Calculated properties

* calcite-type iron(III) borate (R-3c, #167): GGA-PBEsol (remark: not the ground state; without LO-TO splitting) ω<sub>max</sub>(Γ) 1183 cm^-1
* NiMo (P4/mmm, #123), +1.6% biaxial strain in the (001) plane: MACE-MPA-0 (machine-learned potential) (remark: without LO-TO splitting) ω<sub>max</sub>(Γ) 189 cm^-1
* CdCl2-type NiCl2 (R-3m): rVV10 (remark: without LO-TO splitting) ω<sub>max</sub>(Γ) 257 cm^-1
* cubic strontium titanium trioxide (Pm-3m, #221), -1.2% uniaxial strain along [110]: GGA-PBEsol (remark: without LO-TO splitting) ω<sub>max</sub>(Γ) 551 cm^-1 [observed: unstrained SrTiO3 (cubic perovskite, Pm-3m): highest zone-centre phonon 544 cm⁻¹ (single crystal, 300 K, infrared ellipsometry)]
* PdK<sub>2</sub>C<sub>2</sub> (P-3m1, #164), on the lattice of Rb2PdC2: GGA-PBEsol (remark: without LO-TO splitting) ω<sub>max</sub>(Γ) 1808 cm^-1 [observed: unstrained PdK2C2 (P-3m1): highest zone-centre phonon 1850 cm⁻¹ (powder, Raman)]
* hexagonal tantalum diboride: GGA-PBEsol (remark: without LO-TO splitting) ω<sub>max</sub>(Γ) 814 cm^-1
* HgZnS<sub>2</sub> (P-4m2, #115), +0.75% uniaxial strain along [100]: GGA-PBEsol (remark: without LO-TO splitting) ω<sub>max</sub>(Γ) 298 cm^-1
* TiSe<sub>2</sub>O<sub>6</sub> (P2<sub>1</sub>/c, #14), -1.5% biaxial strain in the (100) plane: GGA-PBE (remark: without LO-TO splitting) ω<sub>max</sub>(Γ) 869 cm^-1
* PbSc2B2Se7 (R32): MACE-MPA-0 (machine-learned potential) (remark: without LO-TO splitting) ω<sub>max</sub>(Γ) 653 cm^-1
* Al<sub>2</sub>PSb (P3m1, #156), -1.5% uniaxial strain along [11-20]: DFT-LDA (remark: without LO-TO splitting) ω<sub>max</sub>(Γ) 419 cm^-1
* GaRbTe<sub>2</sub> (P6<sub>3</sub>/mmc, #194): MACE-MPA-0 (machine-learned potential) (remark: without LO-TO splitting) ω<sub>max</sub>(Γ) 129 cm^-1
* Sn<sub>6</sub>Co<sub>6</sub>Mg (P6/mmm, #191): MACE-MPA-0 (machine-learned potential) (remark: without LO-TO splitting) ω<sub>max</sub>(Γ) 232 cm^-1
* Zr<sub>2</sub>TiO<sub>6</sub> (Immm, #71): MACE-MPA-0 (machine-learned potential) (remark: without LO-TO splitting) ω<sub>max</sub>(Γ) 632 cm^-1
* zincblende zinc monosulfide: MACE-MPA-0 (machine-learned potential) (remark: without LO-TO splitting) ω<sub>max</sub>(Γ) 251 cm^-1 [observed: highest zone-centre phonon 277 cm⁻¹ (Raman scattering at room temperature)]
* Ga<sub>3</sub>InTe<sub>4</sub> (P3m1, #156): DFT-LDA (remark: without LO-TO splitting) ω<sub>max</sub>(Γ) 285 cm^-1
* AlGaHgTe<sub>4</sub> (I-4, #82): PET-OMAD-S (machine-learned potential) (remark: without LO-TO splitting) ω<sub>max</sub>(Γ) 326 cm^-1
* SrPbHf2O6 (P4/mmm): GGA-PBE (remark: without LO-TO splitting) ω<sub>max</sub>(Γ) 757 cm^-1
* InAlSb2 (P-4m2), at 8 GPa: MACE-MPA-0+D3(BJ) (machine-learned potential) (remark: without LO-TO splitting) ω<sub>max</sub>(Γ) 353 cm^-1
* Sn<sub>2</sub>KAsBr<sub>2</sub> (P-6m2, #187): PET-MAD-S 1.6 (machine-learned potential) (remark: without LO-TO splitting) ω<sub>max</sub>(Γ) 189 cm^-1
* Pt<sub>8</sub>GeSi<sub>3</sub> (Pm, #6): PET-OMat-S (machine-learned potential) (remark: without LO-TO splitting) ω<sub>max</sub>(Γ) 412 cm^-1
* MoNb (Cmmm, #65), -2% biaxial strain in the (001) plane: MACE-MPA-0 (machine-learned potential) (remark: without LO-TO splitting) ω<sub>max</sub>(Γ) 228 cm^-1
* wurtzite InSb (P63mc), -1.5% biaxial strain in the (0001) plane: r2SCAN+rVV10 (remark: without LO-TO splitting) ω<sub>max</sub>(Γ) 185 cm^-1 [observed: unstrained InSb (zincblende, F-43m): highest zone-centre phonon 179.6 cm⁻¹ (300 K, polarized micro-Raman)]
* hcp Ag (P63/mmc), -1.2% biaxial strain in the (0001) plane: GFN1-xTB (tight binding) (remark: without LO-TO splitting) ω<sub>max</sub>(Γ) 158 cm^-1
* γ-copper monobromide (F-43m, #216), +3% biaxial strain in the (001) plane, other dimensions held: GFN1-xTB (tight binding) (remark: without LO-TO splitting) ω<sub>max</sub>(Γ) 150 cm^-1 [observed: unstrained CuBr (F-43m): highest zone-centre phonon 138 cm⁻¹ (single crystal, 80 K, Raman)]
* WSe2, sheet, +2% biaxial strain in its plane: PET-OMat-S (machine-learned potential) (remark: without LO-TO splitting) ω<sub>max</sub>(Γ) 294 cm^-1
* B2 MoW (Pm-3m, #221), -3% uniaxial strain along [111]: GGA-PBEsol (remark: without LO-TO splitting) ω<sub>max</sub>(Γ) 211 cm^-1
* CaPbF<sub>4</sub> (R-3m, #166): PBE+D3(BJ) (remark: without LO-TO splitting) ω<sub>max</sub>(Γ) 313 cm^-1
* NaNO3 (R32), +2.25% shear strain between [1-100] and [0001]: GGA-PBE (remark: without LO-TO splitting) ω<sub>max</sub>(Γ) 1340 cm^-1 [observed: NaNO3 (R-3c): highest zone-centre phonon 1384 cm⁻¹ (powder, film, micro-Raman)]
* BiPt<sub>2</sub>Y<sub>2</sub>Sb (R3m, #160): MACE-MPA-0 (machine-learned potential) (remark: without LO-TO splitting) ω<sub>max</sub>(Γ) 163 cm^-1
* 1T-TiSe2 (P-3m1), at 1.5 GPa: rev-vdW-DF2 (remark: without LO-TO splitting) ω<sub>max</sub>(Γ) 308 cm^-1
* MoTa (Pm-3m, #221): r²SCAN (remark: without LO-TO splitting) ω<sub>max</sub>(Γ) 227 cm^-1
* Sn3N4 (I-43d): PET-OMAD-S (machine-learned potential) (remark: without LO-TO splitting) ω<sub>max</sub>(Γ) 699 cm^-1